Simulation summary

- NbVFe$_6$ (space group P-6m2): DFT (LDA) (remark: doubtful: it includes the strain energy of another functional's geometry) formation energy -0.08 eV per atom
- LaYSiN$_2$O$_2$ (space group P3m1), on the lattice of LaYCN2O2: DFT-PBEsol mean electron effective mass 0.37 electron masses
- Nb$_2$Rh$_2$InSb (space group I-42d): DFT (LDA) (remark: doubtful: the gap is so narrow that the bands may be inverted) hole mass (harmonic mean over directions) 0.228 m_e
- ilmenite-type zinc tin trioxide (space group R-3), -2% uniaxial strain along [0001]: DFT-HSE06 calculated smallest direct gap 3.482 eV, hole mass (harmonic mean over directions) 3.032 m_e, energy relative to the unstrained cell 2.900 meV/atom, uniaxial stress, positive in tension -3.763 GPa [observed: unstrained ZnSnO3 (R-3): band gap = 3.7 eV (powder, optical absorption)]
- Ti$_4$MnCo (space group Cmmm): HISS+SOC density of states within about 0.2 eV of the Fermi level 0.677 states/eV per atom
- Li$_2$HgSiSe$_4$ (space group C2): DFT-PBEsol energy relative to the I-42m order -1.049 meV/atom
- SrLa$_3$Mg$_4$ (space group I4/mmm): PET-OMat-S (machine-learned potential) volume 32.4 Å³ per atom
- PdGe$_4$ (space group P3$_1$21): DFT-r2SCAN (remark: doubtful: the average over energy may be far from the value at the Fermi level itself, and can even change the other way) density of states within about 0.4 eV of the Fermi level 0.319 states/eV per atom
- A-type gadolinium(III) oxide: HLE17 calculated band gap 2.52 eV [observed: Gd2O3 (cubic, Ia-3): band gap = 5.4 eV]
- In$_5$Ga$_3$Se$_7$S (space group P3m1), +0.8% biaxial strain in the (0001) plane: HSE06+D3 lattice constant a 3.929 Å, lattice constant c 33.68 Å, density 5.046 g/cm³, mean distance to the nearest neighbour 2.565 Å, shortest distance from Se to its first shell of neighbours 2.509 Å, longest distance from Se to its first shell of neighbours 2.617 Å
- AlBPSb (space group Pm): DFT (LDA) (remark: doubtful: the k-mesh, or the interpolation on it, may be too coarse) density of states within about 0.2 eV of the Fermi level 0.110 states/eV per atom
- Hg7Se6Te (space group R3m): BEEF-vdW formation energy -0.07 eV per atom